First-principles data

H₂Ca₂O₃ (P3̄m1) was studied in rev-vdW-DF2, where its formation enthalpy equals -2.32 eV/atom.
VSn (P6/mmm) (+2% biaxial strain in the (10-10) plane, other dimensions held) was studied in DFT (r2SCAN), where its density of states within about 0.2 eV of the Fermi energy equals 0.788 states/eV per atom, its strain-induced change in total energy equals 12.96 meV per atom and its mean in-plane stress (negative in compression) equals 5.135 GPa.
Ca3AsClBr2 (P4/mmm) was studied in PET-OMat-S (machine-learned potential), where its V/N equals 29.4 A^3/atom.
B2 RhGa (Pm3̄m) was studied in DFT (PBEsol), where its bulk elastic modulus equals 212 GPa.
MgPb₂SnS₄ (C2/m) was studied in DFT (PBEsol), where its formation enthalpy equals -0.73 eV/atom.
Within DFT (PBEsol), Cu₈Pb (I4/mmm) is found to have a formation enthalpy of 0.11 eV/atom.
ordered Hf₀.₇₅Ti₀.₂₅Se₂ (R3̄m) (on the lattice of Hf3TiS8) was studied in rev-vdW-DF2, where its elastic stiffness coefficient c33 equals 102.7 GPa, its elastic stiffness coefficient c44 equals 11.80 GPa and its Voigt-Reuss-Hill Poisson ratio ν_VRH equals 0.330.
CaRhO6Br (P312) was studied in hybrid DFT (HSE06), where its elastic Debye temperature θ_D equals 509.4 K.
Within DFT (PBEsol), ordered CsLaTe₀.₅Se₁.₅ (P3m1) is found to have a V/N of 36.4 A^3/atom.
Within rev-vdW-DF2, GeBr₂ (P3̄m1) is found to have a bulk elastic modulus of 19 GPa.
Within hybrid DFT (HSE06), La₃HgO (Pm3̄m) is found to have a density of states within about 0.2 eV of the Fermi energy of 0.426 states/eV per atom.
TiRh2Al5 (P2/m) was studied in hybrid DFT (HSE06), where its V/N equals 14.6 A^3/atom.
CdTiO3 (Pnma) (+1.6% uniaxial strain along [001]) was studied in DFT (PBEsol), where its V/N equals 11.0 A^3/atom. Experiment gives unstrained CdTiO3 (Pna21) a volume of 11.03 Å³/atom (diffraction).
Within PET-OMat-S (machine-learned potential), Ge₃Sn₄C₅ (P3m1) (remark: without LO-TO splitting) is found to have a highest Γ-point phonon frequency of 992 cm-1.
Within hybrid DFT (HSE06), ordered Li₂Si₀.₅Ge₀.₅S₃ (Cm) (+3% biaxial strain in the (001) plane) is found to have a V/N of 20.5 A^3/atom.
IAtCl₂ (P1̄) (at 0.5 GPa) was studied in HSE06+D3, where its V/N equals 36.1 A^3/atom.
CuGaSi2O6 (R3) (+2% biaxial strain in the (0001) plane, other dimensions held) was studied in Hartree-Fock, where its calculated E_gap equals 12.41 eV.
Within DFT (PBEsol), Au₂AsPS₈ (P4̄) is found to have an effective mass of electrons of 1.27 m0.
Cu₂HgSnSe₄ (Pmm2) was studied in DFT (r2SCAN), where its density of states within about 0.4 eV of the Fermi energy equals 0.162 states/eV per atom and its relative energy vs. I4̄2m ordering equals 31.51 meV per atom.
Ca₂HgO₃ (Immm) was studied in DFT (r2SCAN), where its modulus of rigidity (Hill average) equals 30.99 GPa, its polycrystalline Young's modulus (Hill) equals 85.56 GPa, its Voigt-Reuss-Hill Poisson ratio ν_VRH equals 0.381, its polycrystalline longitudinal sound velocity equals 4.962 km/s and its polycrystalline shear wave velocity equals 2.179 km/s.
Within DFT (PBEsol), Zn₂SnPbAs₄ (Ama2) is found to have a V/N of 25.7 A^3/atom.
Within PET-OMat-S (machine-learned potential), CoAg₆ (R3̄m) is found to have a formation enthalpy of 0.22 eV/atom.
HfWO₄ (P4/nmm) (+1% biaxial strain in the (001) plane) was studied in DFT (r2SCAN), where its lattice parameter a equals 3.584 angstrom, its c lattice constant equals 9.745 angstrom, its calculated density equals 11.31 g cm⁻³, its mean nearest-neighbour distance equals 2.159 angstrom, its shortest bond length from O to its first coordination sphere equals 2.145 angstrom and its d_max from O to its first coordination shell equals 2.534 angstrom.
MgRuCo₂C (P4/mmm) (-3% biaxial strain in the (001) plane) was studied in PBEsol+DMFT, where its max. long-lived d moment (PM state) equals 0.439 μ_B, its max. instantaneous d moment equals 1.459 μ_B and its quasiparticle mass enhancement equals 1.770.